CsCaBr3 (P63/mmc) was studied in HSE06@PBE, where its calculated band gap equals 5.43 eV.
Within LAK, orthorhombic MnFe2 intermetallic (Fmmm) (strained +1.5% in shear between [001] and [100]) is found to have a density of states within about 0.2 eV of the Fermi level of 0.727 states/eV per atom, a mean Fermi velocity of 3.985 10⁵ m/s, a spin polarisation near the Fermi level of -55.42 % and a largest spin moment on one atom of 3.220 μB.
cubic NiZrF6 (nickel zirconium fluoride) (Fm-3m) was studied in r2SCAN+rVV10, where its Poisson's ratio (Hill average) equals 0.319, its longitudinal speed of sound in a polycrystal equals 6.580 km/s, its transverse speed of sound in a polycrystal equals 3.390 km/s and its elastic Debye temperature equals 449.9 K.
Within PBE, monoclinic GeSiO4 (C2) is found to have a volume of 16.1 Å³/atom.
trigonal CaBe2CS (P3m1) (+3.6% (0001) biaxial strain) was studied in PBE, where its static dielectric constant equals 16.3.
Within PBEsol, tetragonal KMgBi intermetallic (P4/nmm) (remark: doubtful) is found to have a hole mass (harmonic mean over directions) of 0.144 m_e.
Within HSE06, orthorhombic GeSi3 (Pmc21) (strained +6.75% in shear between [001] and [100]) is found to have a calculated band gap of 0.65 eV.
Within MACE-MPA-0 (machine-learned potential), tetragonal Dy2O2Te (dysprosium oxide telluride) (I4/mmm) is found to have a volume of 19.1 Å³/atom. In the lab, Dy2O2Te (I4/mmm) shows a volume of 19.09 Å³/atom (diffraction).
cubic rhenium(VI) oxide (Pm-3m) was studied in r²SCAN, where its volume equals 13.4 Å³/atom. When it is measured, the volume is 13.02 Å³/atom (diffraction).
Within PBEsol, orthorhombic MgZn3S2Se2 (Amm2) is found to have a calculated smallest direct gap of 1.666 eV.
Within PBEsol, Be (P63/mmc) (at 4 GPa) is found to have a lowest optical phonon at the zone centre (negative if imaginary) of 484.2 cm⁻¹.
Within B3LYP, orthorhombic TiSiO4 (titanium orthosilicate) (Cmmm) (-3% (001) biaxial strain) is found to have a calculated band gap of 3.13 eV.